Within RPBE, a (111)-oriented tetragonal GaGeMn surface in P4/nmm (remark: on (111), next to Ga, Ge and Mn) is found to have a RPBE energy barrier for N2 dissociation from the molecularly adsorbed state of 2.64 eV, a dissociative adsorption barrier of gas-phase N2 (RPBE) of 2.43 eV, a DFT-RPBE energy of side-by-side N2 dissociation products of 0.86 eV and a transition-state energy E_TS for dissociative adsorption of N2 with the RPBE functional of 2.428 eV.
As measured, In3Y (Pm-3m) has a volume of 24.33 Å³/atom (diffraction). Within r2SCAN, AuCu3-type In3Y in Pm-3m is found to have a volume per atom of 24.6 Å³ per atom.
La24ScIn7O48 in Cm was studied in r2SCANh, where its volume per atom equals 16.4 Å³ per atom.
The (210) surface of Ti2WIn in Fm-3m was studied in r2SCAN, where its surface energy σ equals 2.22 J/m^2.
Within r2SCAN, a (010)-oriented monoclinic Ag2SSe3SiZn surface in Cm (remark: on (010), C next to Ag and Zn, H to Se) is found to have an E_ads(dissociated CH4, adjacent fragments, r2SCAN) of 1.00 eV.
orthorhombic LiP3Si3 in Pmc21 was studied in r2SCAN, where its ΔE_f equals -0.28 eV atom⁻¹.
Within HSE06, RuHg7As16 in P1 is found to have a calculated smallest direct gap of 0.25 eV.
Within r2SCANh, cubic La32N31P in Pm-3m is found to have a ΔE_f of -1.53 eV atom⁻¹.